Calculated properties

[r2SCAN+rVV10 with independent particles and HSE06's gap] Cu6Zn3As4S12 in P1, no. 1: spread in the absorption edge across light polarizations = 0.10 eV, independent-particle electronic dielectric constant = 8.67, theoretical maximum solar cell efficiency for a film 500 nm thick = 26.2 %, abs. coeff. (589 nm) = 8.57 per μm
[r2SCAN with independent particles and HSE06's gap] Al2Se5 in C2/m, no. 12: spread in the absorption edge across light polarizations = 0.51 eV, independent-particle electronic dielectric constant = 8.75, theoretical maximum solar cell efficiency for a film 500 nm thick = 11.6 %, abs. coeff. (589 nm) = 0.00 per μm
[r2SCAN+U with independent particles and r2SCAN+U's gap] Ca2MnWO6 in P2_1/c, no. 14: spread in the absorption edge across light polarizations = 0.18 eV, independent-particle electronic dielectric constant = 5.02, abs. coeff. (589 nm) = 0.00 per μm
[r2SCAN with independent particles and HSE06's gap] Mg2CdO3 in P-3m1, no. 164, gap: HSE06, wavelength: 589, thickness: 500: spread in the absorption edge across light polarizations = 0.15 eV, abs. coeff. (589 nm) = 0.00 per μm, theoretical maximum solar cell efficiency for a film 500 nm thick = 0.0 %, independent-particle electronic dielectric constant = 3.53, Abbe number (ν_d) = 32.7
[r2SCAN with independent particles and r2SCANh's gap] SrTi2O5 in Pnma, no. 62, gap: own, wavelength: 589, thickness: 500: spread in the absorption edge across light polarizations = 0.28 eV, abs. coeff. (589 nm) = 0.00 per μm, theoretical maximum solar cell efficiency for a film 500 nm thick = 0.0 %, independent-particle electronic dielectric constant = 4.19, Abbe number (ν_d) = 27.3
[r2SCAN with independent particles and r2SCANh's gap] Hg2GeSe4 in I-4, gap: own, wavelength: 589, thickness: 500: spread in the absorption edge across light polarizations = 0.08 eV, abs. coeff. (589 nm) = 6.14 per μm, theoretical maximum solar cell efficiency for a film 500 nm thick = 31.5 %, independent-particle electronic dielectric constant = 8.57
[r2SCAN with independent particles and HSE06's gap] tetragonal Cu2CdGeSe4: spread in the absorption edge across light polarizations = 0.03 eV, independent-particle electronic dielectric constant = 9.14, theoretical maximum solar cell efficiency for a film 30 nm thick = 11.8 %, abs. coeff. (589 nm) = 13.23 per μm
[r2SCAN with independent particles and HSE06's gap] Be5Te3Se2 in I-4m2, no. 119: spread in the absorption edge across light polarizations = 0.19 eV, independent-particle electronic dielectric constant = 6.39, theoretical maximum solar cell efficiency for a film 500 nm thick = 1.0 %, abs. coeff. (589 nm) = 0.00 per μm
[r2SCAN with independent particles and HSE06's gap] Ti3GeO8 in C222, no. 21, gap: HSE06, wavelength: 589, thickness: 500: spread in the absorption edge across light polarizations = 0.22 eV, abs. coeff. (589 nm) = 0.00 per μm, theoretical maximum solar cell efficiency for a film 500 nm thick = 0.0 %, independent-particle electronic dielectric constant = 4.83, Abbe number (ν_d) = 21.3
[r2SCAN+U with independent particles and r2SCAN+U's gap] Ca2V3O8 in C2/m, no. 12: spread in the absorption edge across light polarizations = 0.33 eV, independent-particle electronic dielectric constant = 5.43, abs. coeff. (589 nm) = 3.71 per μm, theoretical maximum solar cell efficiency for a film 50 nm thick = 6.4 %
[r2SCAN with independent particles and HSE06's gap] Ba2MgGe2O7 in P-421m, gap: HSE06, wavelength: 589, thickness: 500: spread in the absorption edge across light polarizations = 0.23 eV, abs. coeff. (589 nm) = 0.00 per μm, theoretical maximum solar cell efficiency for a film 500 nm thick = 0.0 %, independent-particle electronic dielectric constant = 2.91, Abbe number (ν_d) = 50.3
[r2SCAN with independent particles and HSE06's gap] Zn2GaO2N in Cmc2_1, no. 36: spread in the absorption edge across light polarizations = 0.09 eV, independent-particle electronic dielectric constant = 4.17, theoretical maximum solar cell efficiency for a film 500 nm thick = 8.3 %, abs. coeff. (589 nm) = 0.00 per μm
[r2SCAN with independent particles and r2SCANh's gap] Ag2ZnGeTe4 in I-4, no. 82, gap: own, wavelength: 589, thickness: 500: spread in the absorption edge across light polarizations = 0.17 eV, abs. coeff. (589 nm) = 37.94 per μm, theoretical maximum solar cell efficiency for a film 500 nm thick = 27.9 %, independent-particle electronic dielectric constant = 10.07
[r2SCAN with independent particles and HSE06's gap] ZnAlSbTe in Pmm2, no. 25: spread in the absorption edge across light polarizations = 0.30 eV, independent-particle electronic dielectric constant = 8.96, theoretical maximum solar cell efficiency for a film 500 nm thick = 20.6 %, abs. coeff. (589 nm) = 4.02 per μm
[r2SCAN with independent particles and G0W0's gap] wurtzite ZnS in P6_3mc, no. 186, gap: G0W0, wavelength: 589, thickness: 500: spread in the absorption edge across light polarizations = 0.07 eV, abs. coeff. (589 nm) = 0.00 per μm, theoretical maximum solar cell efficiency for a film 500 nm thick = 0.1 %, independent-particle electronic dielectric constant = 5.03, Abbe number (ν_d) = 24.1; vs observed: ZnS (zincblende, F-43m): electronic permittivity 5.14
[r2SCAN+U with independent particles and r2SCAN+U's gap] hübnerite (MnWO4): spread in the absorption edge across light polarizations = 0.15 eV, independent-particle electronic dielectric constant = 5.53, abs. coeff. (589 nm) = 0.00 per μm, theoretical maximum solar cell efficiency for a film 30 nm thick = 4.5 %; vs observed: electronic permittivity 6.25 (monoclinic wolframite-type, single crystal, along c, 10 K, polarized infrared reflectivity)
[r2SCAN with independent particles and HSE06's gap] PbTi2O6 in C2/m, no. 12: spread in the absorption edge across light polarizations = 0.14 eV, independent-particle electronic dielectric constant = 5.59, theoretical maximum solar cell efficiency for a film 500 nm thick = 5.7 %, abs. coeff. (589 nm) = 0.00 per μm
[r2SCAN+U with independent particles and r2SCAN+U's gap] K2Cr4O13 in Pc, no. 7: spread in the absorption edge across light polarizations = 0.18 eV, independent-particle electronic dielectric constant = 4.50, abs. coeff. (589 nm) = 0.00 per μm, theoretical maximum solar cell efficiency for a film 50 nm thick = 5.8 %